{"formula": "PdF2", "sg": "Im-3m", "xc": "r²SCAN", "formation energy [eV/atom]": -1.3, "expt.": "PdF2 (phase not stated): formation enthalpy = -112 kcal/mol (298 K)"}
{"formula": "AlB2-type HfB2", "xc": "GGA-PBE", "shear modulus [GPa]": 241, "Young's modulus [GPa]": 546, "expt.": "shear modulus = 223 GPa (ceramic), Young's modulus = 500 GPa (polycrystal)"}
{"formula": "strontium lutetium oxide (Sr2Lu6O11)", "sg": "C2/m, monoclinic", "xc": "HSE", "volume [Å³/atom]": 14}
{"formula": "GdHf2O5F", "sg": "Imm2", "xc": "r²SCAN", "magnetic moment [μB/atom]": 0.0}
{"formula": "intermetallic Lu2ScTl3", "sg": "P4/mmm, tetragonal", "xc": "r²SCAN", "formation energy [eV/atom]": -0.3}
{"formula": "niobium molybdenum cobalt boride (NbMo2Co2B5)", "sg": "Cmcm, orthorhombic", "xc": "r²SCAN", "density [g/cm³]": 8.04, "energy above competing phases [meV/atom]": 122, "cohesive energy [eV/atom]": 6.20, "states at Fermi level [per eV per atom]": 0.47}
{"formula": "Ga2TiBr6", "sg": "P63mc", "xc": "r2SCAN+D4", "formation energy [eV/atom]": -1.0}
{"formula": "rubidium zinc aluminum phosphide (RbZnAl2P3)", "sg": "P4_2/mmc, tetragonal", "xc": "HSE", "theoretical least direct gap [eV]": 1.31}
{"formula": "SrRaSF2", "sg": "P4/nmm, tetragonal", "xc": "r2SCAN+rVV10", "magnetic moment [μB/atom]": 0.0}
{"formula": "sodium cobalt iron oxide (Na2CoFe2O5)", "sg": "Pc, monoclinic", "xc": "r²SCAN", "volume [Å³/atom]": 13}
{"formula": "calcium cadmium arsenide (CaCd2As2)", "sg": "P-3m1, trigonal", "xc": "HSEsol", "volume [Å³/atom]": 23, "expt.": "volume = 23.99 Å³/atom (diffraction)"}
{"formula": "HgF2", "sg": "Fm-3m", "case": "ion: F, by: interstitial", "xc": "the learned potential PET-MAD (on structures that it relaxed and DFT didn't)", "migration barrier for interstitial F, by a learned potential [eV]": 0.09, "migration barrier for interstitial F in all three directions, by a learned potential [eV]": 0.09}
{"formula": "RbIn4I5", "sg": "P4/mmm", "xc": "r2SCAN+rVV10", "formation energy [eV/atom]": -0.7}
{"formula": "cesium potassium oxide (CsKO)", "sg": "Cmcm, orthorhombic", "xc": "r²SCAN", "volume [Å³/atom]": 25}
{"formula": "Hg6B8O15", "sg": "P2/c, monoclinic", "xc": "r2SCAN+rVV10", "density [g/cm³]": 6.80, "energy above competing phases [meV/atom]": 29, "cohesive energy [eV/atom]": 5.23}
{"formula": "Eu2SiSe4", "sg": "I-42d, tetragonal", "xc": "r2SCAN+rVV10", "magnetic moment [μB/atom]": 2.0}